Simulation summary

compound & symmetry & case & method & result & observed \\
\hline
PdF$_4$ (palladium tetrafluoride) & Fdd2 & - & r²SCAN & lattice parameter along the a axis 9.160 Å; length of lattice vector b 9.425 Å; crystallographic density D$_x$ 4.845 g cm⁻³; average nearest-neighbor distance 1.884 Å; shortest center-to-vertex distance in the Pd coordination polyhedron 1.844 Å; largest Pd–ligand distance in the first coordination shell 2.023 Å & a = 9.24, b = 9.339, c = 5.828 Å (diffraction, on the paper's own axes) \\
RhYTe & F-43m & ε$_{biax}$ = -1.6% in the (111) plane & r²SCAN & lattice parameter along the a axis 6.468 Å; crystallographic density D$_x$ 7.847 g cm⁻³; average nearest-neighbor distance 2.785 Å; shortest center-to-vertex distance in the Te coordination polyhedron 2.784 Å; largest Te–ligand distance in the first coordination shell 2.850 Å; strain perpendicular to the (111) plane 1.508 % & - \\
ordered Mg$_{0.2}$Cd$_{0.8}$O & I-4 & under uniaxial strain of -1.5% in the [001] direction & HSE & lattice parameter along the a axis 7.890 Å; unit-cell edge length c 4.904 Å; crystallographic density D$_x$ 6.027 g cm⁻³; average nearest-neighbor distance 2.084 Å; shortest center-to-vertex distance in the Cd coordination polyhedron 2.190 Å; largest Cd–ligand distance in the first coordination shell 2.201 Å & - \\
ordered InAs$_{0.75}$Sb$_{0.25}$ & Pmm2 & - & r²SCAN & lattice parameter along the a axis 4.403 Å; length of lattice vector b 8.819 Å; unit-cell edge length c 6.208 Å; crystallographic density D$_x$ 5.551 g cm⁻³; average nearest-neighbor distance 2.670 Å & - \\
Al$_2$CuAuO$_4$ & P-6m2 & pressurized to 4 GPa & HSE & lattice parameter along the a axis 2.860 Å; unit-cell edge length c 11.67 Å; crystallographic density D$_x$ 7.603 g cm⁻³; average nearest-neighbor distance 1.905 Å; avg. NN distance at the Al site (6 neighbors) 1.904 Å & - \\
chalcostibite copper antimony disulfide & Pnma & pressurized to 8 GPa & r²SCAN & lattice parameter along the a axis 5.862 Å; length of lattice vector b 3.672 Å; unit-cell edge length c 13.93 Å; crystallographic density D$_x$ 5.527 g cm⁻³; average nearest-neighbor distance 2.275 Å; shortest center-to-vertex distance in the Cu coordination polyhedron 2.206 Å & CuSbS2 (Pnma): a = 6.018, b = 3.796, c = 14.495 Å (diffraction, on the paper's own axes); CuSbS2 (chalcostibite, Pnma) at ambient pressure: density 4.95 g/cm³ \\
ordered Ga$_{0.75}$Al$_{0.25}$P & R3m & under uniaxial strain of -0.8% in the [0001] direction & GGA-PBEsol & lattice parameter along the a axis 3.856 Å; unit-cell edge length c 37.41 Å; crystallographic density D$_x$ 3.723 g cm⁻³; average nearest-neighbor distance 2.348 Å; shortest center-to-vertex distance in the Al coordination polyhedron 2.354 Å; largest Al–ligand distance in the first coordination shell 2.356 Å & - \\
ordered W$_{0.5}$Mo$_{0.5}$S$_{1.75}$Se$_{0.25}$ & P3m1 & - & r²SCAN+D3(BJ) & lattice parameter along the a axis 3.183 Å; unit-cell edge length c 24.93 Å; crystallographic density D$_x$ 6.550 g cm⁻³; average nearest-neighbor distance 2.413 Å; shortest center-to-vertex distance in the Mo coordination polyhedron 2.396 Å; largest Mo–ligand distance in the first coordination shell 2.509 Å & - \\
Zn$_2$Cd$_4$SeS$_3$Te$_2$ & C2 & ε$_{biax}$ = -3% in the (001) plane & HSE & lattice parameter along the a axis 5.813 Å; length of lattice vector b 17.49 Å; unit-cell edge length c 6.214 Å; crystallographic density D$_x$ 5.314 g cm⁻³; average nearest-neighbor distance 2.515 Å; shortest center-to-vertex distance in the Se coordination polyhedron 2.498 Å & - \\
Ru$_3$V$_5$ & Cmmm & - & r²SCAN & lattice parameter along the a axis 5.949 Å; length of lattice vector b 8.433 Å; unit-cell edge length c 4.214 Å; crystallographic density D$_x$ 8.765 g cm⁻³; average nearest-neighbor distance 2.569 Å; average bond length from Ru to its 8 closest atoms 2.583 Å & - \\
alpha-beryllium sulphate & - & - & GGA-PBEsol & lattice parameter along the a axis 4.528 Å; unit-cell edge length c 6.931 Å; crystallographic density D$_x$ 2.456 g cm⁻³; average nearest-neighbor distance 1.505 Å; shortest center-to-vertex distance in the O coordination polyhedron 1.481 Å; largest O–ligand distance in the first coordination shell 1.623 Å & a = 4.49, c = 6.9 Å (diffraction), density 2.443 g/cm³ (tetragonal) \\
delafossite copper indium oxide & - & under uniaxial strain of -0.5% in the [0001] direction & r²SCAN & lattice parameter along the a axis 3.318 Å; unit-cell edge length c 17.30 Å; crystallographic density D$_x$ 6.354 g cm⁻³; average nearest-neighbor distance 1.919 Å; shortest center-to-vertex distance in the In coordination polyhedron 2.186 Å; largest In–ligand distance in the first coordination shell 2.186 Å & unstrained CuInO2 (3-layer polytype, R-3m): a = 3.29, c = 17.39 Å (powder) \\
Pb$_5$C$_2$Ge$_3$ & R3m & pressurized to 4 GPa & r²SCAN & lattice parameter along the a axis 4.079 Å; unit-cell edge length c 51.73 Å; crystallographic density D$_x$ 8.539 g cm⁻³; average nearest-neighbor distance 2.441 Å; average first-shell bond length around the Pb site 2.468 Å & - \\
GaTaO4 & Cmmm & - & HSE & lattice parameter along the a axis 6.464 Å; length of lattice vector b 6.685 Å; unit-cell edge length c 3.023 Å; crystallographic density D$_x$ 8.001 g cm⁻³; average nearest-neighbor distance 1.974 Å & - \\
LaSeF (lanthanum fluoride selenide) & P-6m2 & - & r²SCAN & lattice parameter along the a axis 4.199 Å; unit-cell edge length c 4.206 Å; crystallographic density D$_x$ 6.125 g cm⁻³; average nearest-neighbor distance 2.686 Å; average bond length from Se to its 12 closest atoms 3.209 Å & - \\
FeCu4S4 & I-42m & at 1.5 GPa & r²SCAN & lattice parameter along the a axis 5.304 Å; unit-cell edge length c 10.47 Å; crystallographic density D$_x$ 4.942 g cm⁻³; average nearest-neighbor distance 2.278 Å; shortest center-to-vertex distance in the Cu coordination polyhedron 2.274 Å; largest Cu–ligand distance in the first coordination shell 2.291 Å & - \\
ordered LaRuSi$_{0.75}$Ge$_{0.25}$ & I4mm & - & r²SCAN & lattice parameter along the a axis 6.036 Å; unit-cell edge length c 14.35 Å; crystallographic density D$_x$ 7.096 g cm⁻³; average nearest-neighbor distance 2.652 Å; shortest center-to-vertex distance in the La coordination polyhedron 3.078 Å; largest La–ligand distance in the first coordination shell 3.769 Å & - \\
COS & R3m & at 3 GPa & HSE06+D3 & lattice parameter along the a axis 5.687 Å; unit-cell edge length c 5.603 Å; crystallographic density D$_x$ 1.907 g cm⁻³; average nearest-neighbor distance 1.288 Å; shortest center-to-vertex distance in the O coordination polyhedron 1.161 Å; largest O–ligand distance in the first coordination shell 1.161 Å & COS (F0_2, R3m) at ambient pressure: a = 6.21, c = 5.87 Å (below 135 K) \\
ordered Cd$_{0.25}$Hg$_{0.75}$S$_{0.75}$Te$_{0.25}$ & Pmn2$_1$ & - & r²SCAN & lattice parameter along the a axis 8.575 Å; length of lattice vector b 7.444 Å; unit-cell edge length c 7.027 Å; crystallographic density D$_x$ 6.946 g cm⁻³; average nearest-neighbor distance 2.593 Å & - \\
Cu$_2$SnS$_3$ (dicopper tin trisulfide) & Imm2 & - & r²SCAN & lattice parameter along the a axis 3.876 Å; length of lattice vector b 11.49 Å; unit-cell edge length c 5.383 Å; crystallographic density D$_x$ 4.737 g cm⁻³; average nearest-neighbor distance 2.318 Å; average bond length from Sn to its 4 closest atoms 2.463 Å & Cu2SnS3 (ZnS type, F-43m): density 4.74 g/cm³ (directly measured, not X-ray) \\
VPt5 & Cmmm & - & r²SCAN & lattice parameter along the a axis 3.863 Å; length of lattice vector b 11.80 Å; unit-cell edge length c 3.929 Å; crystallographic density D$_x$ 19.02 g cm⁻³; average nearest-neighbor distance 2.711 Å & - \\
ordered In$_{0.4}$Al$_{0.6}$N & R3m & pressurized to 10 GPa & r²SCAN & lattice parameter along the a axis 3.196 Å; unit-cell edge length c 39.93 Å; crystallographic density D$_x$ 5.368 g cm⁻³; average nearest-neighbor distance 1.899 Å; shortest center-to-vertex distance in the Al coordination polyhedron 1.825 Å; largest Al–ligand distance in the first coordination shell 1.935 Å & - \\
palladinite (palladium(II) oxide) & - & under uniaxial strain of +3% in the [001] direction & r²SCAN & lattice parameter along the a axis 3.013 Å; unit-cell edge length c 5.534 Å; crystallographic density D$_x$ 8.089 g cm⁻³; average nearest-neighbor distance 2.046 Å; shortest center-to-vertex distance in the O coordination polyhedron 2.046 Å; largest O–ligand distance in the first coordination shell 2.046 Å & unstrained PdO (P42/mmc): density 8.31 g/cm³; unstrained PdO (tetragonal, P42/mmc): a = 3.035, c = 5.325 Å \\
Pd$_2$Nb & Immm & - & r²SCAN & lattice parameter along the a axis 2.827 Å; length of lattice vector b 3.928 Å; unit-cell edge length c 8.415 Å; crystallographic density D$_x$ 10.87 g cm⁻³; average nearest-neighbor distance 2.795 Å; shortest center-to-vertex distance in the Nb coordination polyhedron 2.795 Å & - \\
B$_2$NP & P-4m2 & pressurized to 4 GPa & r²SCAN & lattice parameter along the a axis 2.888 Å; unit-cell edge length c 8.122 Å; crystallographic density D$_x$ 3.266 g cm⁻³; average nearest-neighbor distance 1.741 Å; shortest center-to-vertex distance in the N coordination polyhedron 1.666 Å; largest N–ligand distance in the first coordination shell 1.680 Å & - \\
uzonite (tetraarsenic pentasulfide) & - & - & r²SCAN+D3(BJ) & lattice parameter along the a axis 7.168 Å; length of lattice vector b 8.101 Å; unit-cell edge length c 7.977 Å; crystallographic density D$_x$ 3.362 g cm⁻³; average nearest-neighbor distance 2.252 Å; β (conventional cell) 101.2 degrees & a = 7.973, b = 8.096, c = 7.148 Å (single crystal, single-crystal X-ray diffraction, on the paper's own axes), density 3.385 g/cm³ (uzonite) \\
Zn$_5$MgTe$_6$ & Pmm2 & - & r²SCAN & lattice parameter along the a axis 4.358 Å; length of lattice vector b 13.12 Å; unit-cell edge length c 6.173 Å; crystallographic density D$_x$ 5.256 g cm⁻³; average nearest-neighbor distance 2.659 Å & - \\
ordered W$_{0.75}$Mo$_{0.25}$Se$_2$ & P-6m2 & - & r²SCAN+rVV10 & lattice parameter along the a axis 3.301 Å; unit-cell edge length c 26.27 Å; crystallographic density D$_x$ 8.567 g cm⁻³; average nearest-neighbor distance 2.530 Å; shortest center-to-vertex distance in the Se coordination polyhedron 2.527 Å; largest Se–ligand distance in the first coordination shell 2.531 Å & - \\
V2Rh3 & Immm & - & r²SCAN & lattice parameter along the a axis 2.728 Å; length of lattice vector b 3.558 Å; unit-cell edge length c 13.95 Å; crystallographic density D$_x$ 10.07 g cm⁻³; average nearest-neighbor distance 2.580 Å; shortest center-to-vertex distance in the V coordination polyhedron 2.554 Å & - \\
Al$_2$ZnGeN$_4$ & I-42m & - & r²SCAN & lattice parameter along the a axis 4.462 Å; unit-cell edge length c 8.725 Å; crystallographic density D$_x$ 4.742 g cm⁻³; average nearest-neighbor distance 1.891 Å & - \\
ordered FeAl$_{1.5}$Ga$_{0.5}$ & C2 & ε$_{biax}$ = -1% in the (001) plane & r²SCAN & lattice parameter along the a axis 4.538 Å; length of lattice vector b 7.657 Å; unit-cell edge length c 4.826 Å; crystallographic density D$_x$ 5.873 g cm⁻³; average nearest-neighbor distance 2.487 Å; shortest center-to-vertex distance in the Ga coordination polyhedron 2.498 Å & - \\
Ir$_3$Co$_2$Ti$_3$ & P-62m & under uniaxial strain of -1.2% in the [0001] direction & r²SCAN & lattice parameter along the a axis 6.609 Å; unit-cell edge length c 2.872 Å; crystallographic density D$_x$ 12.81 g cm⁻³; average nearest-neighbor distance 2.507 Å; shortest center-to-vertex distance in the Ir coordination polyhedron 2.581 Å; largest Ir–ligand distance in the first coordination shell 2.872 Å & - \\